Crystal & Space group & Case & Functional & Remark & top zone-centre optical mode [cm⁻¹] & experiment \\
\hline
wurtzite CdS & P63mc & - & GGA-PBE & without LO-TO splitting & 281 & CdS (F-43m): highest zone-centre phonon = 246 cm⁻¹ (film, 4.1 nm, 100 K, in situ resonant Raman) \\
ScAlN2 & P-3m1 & - & GGA-PBEsol & without LO-TO splitting & 748 & - \\
wurtzite MgTe & P63mc & +2.4% uniaxial strain along [0001], other dimensions held & GGA-PBE & without LO-TO splitting & 247 & - \\
Al₂PSb & P4̄m2, #115 & uniaxial [100] strain of -1.2% & rev-vdW-DF2 & without LO-TO splitting & 380 & - \\
3R-MoS₂ & - & (0001) plane strained biaxially by +2.25% & DFT-LDA & without LO-TO splitting & 459 & unstrained MoS2 (P63/mmc): highest zone-centre phonon = 470 cm⁻¹ (300 K, infrared reflectivity) \\
ZrGeO₄ & P4̄m2, #115 & - & MACE-MPA-0 (machine-learned potential) & without LO-TO splitting & 670 & ZrGeO4 (I41/a): highest zone-centre phonon = 802 cm⁻¹ (powder, Raman spectroscopy) \\
Sb₂Te₃ & R3̄m, #166 & under an applied pressure of 6 GPa & PBE+D3(BJ) & without LO-TO splitting & 182 & Sb2Te3 (rhombohedral, R-3m) at ambient pressure: highest zone-centre phonon = 165 cm⁻¹ (Raman spectroscopy) \\
C & - & two-dimensional crystal, -1.2% in-plane biaxial strain & DFT-LDA & without LO-TO splitting & 1698 & - \\
CoPt₂Al & R3m, #160 & - & PET-OMat-S (machine-learned potential) & without LO-TO splitting & 360 & - \\
HgZnS₂ & P3m1, #156 & - & GGA-PBE & without LO-TO splitting & 307 & - \\
HfCrFe₂ & P4/mmm, #123 & - & r2SCAN meta-GGA & without LO-TO splitting & 292 & - \\
TiHfCN & P4/mmm, #123 & (001) plane strained biaxially by +2% & GGA-PBEsol & without LO-TO splitting & 662 & - \\
L12 Au3Ni & Pm-3m & - & PET-OMat-S (machine-learned potential) & without LO-TO splitting & 160 & - \\
ScGa₂Y₃N₆ & Cm, #8 & - & GGA-PBEsol & without LO-TO splitting & 708 & - \\
YScInN₃ & Imm2, #44 & - & GGA-PBE & without LO-TO splitting & 516 & - \\
CdZn₃S₃Se & R3m, #160 & -1.5% uniaxial deformation along [0001], cell otherwise fixed & GGA-PBEsol & without LO-TO splitting & 312 & - \\